First-principles data

BiPS3, free-standing 2D crystal; TPSS; calculated band gap 0.84 eV
CuGaBr4 (space group C2/m, #12), uniaxial [010] strain of +1%; DFT (LDA); energy relative to the unstrained cell 0.421 meV/atom; uniaxial stress, positive in tension 0.587 GPa
VZn2Ge (space group P4/mmm); DFT-PBE; magnetic moment 0.23 μB/atom
Ba2ZrSnO6 (space group P4/mmm, #123), ε_biax = +1.2% in the (001) plane; DFT-PBE; lattice constant a 4.264 Å; lattice constant c 8.300 Å; density 6.389 g/cm³; mean distance to the nearest neighbour 2.270 Å; shortest distance from Sn to its first shell of neighbours 2.057 Å; longest distance from Sn to its first shell of neighbours 2.132 Å
TiWAl (space group Fmm2), -1.6% uniaxial strain along [010]; PET-MAD-S 1.6 (machine-learned potential); energy relative to the unstrained cell 3.009 meV/atom; uniaxial stress, positive in tension -3.752 GPa
CuInSn (space group I4mm, #107); rSCAN; density of states within about 0.2 eV of the Fermi level 0.413 states/eV per atom
Li3CaMnN3 (space group R-3, #148); DFT-r2SCAN; hole mass (harmonic mean over directions) 3.228 m_e; largest spin moment on one atom 1.907 μB
Rb2FeP2O7 (space group P-421m); DFT-r2SCAN; magnetic moment 0.00 μB/atom
boron nitride (BN) (space group P-6m2, #187), ε_biax = +1% in the (0001) plane; DFT (LDA); volume 8.9 Å³/atom [experiment: unstrained BN (F-43m): volume 5.91 Å³/atom (diffraction)]
rocksalt strontium sulfide (space group Fm-3m, #225), under an applied pressure of 3 GPa; DFT-PBE; calculated band gap 2.44 eV [experiment: SrS (Fm-3m) at ambient pressure: band gap 4.1 eV (298 K)]
AlB3As4 (space group Imm2, #44); r2SCAN+D3(BJ); formation energy 0.15 eV/atom
ε-lutetium sulfide, uniaxial [11-20] strain of -2%; SevenNet-0 (machine-learned potential); volume 23.8 Å³/atom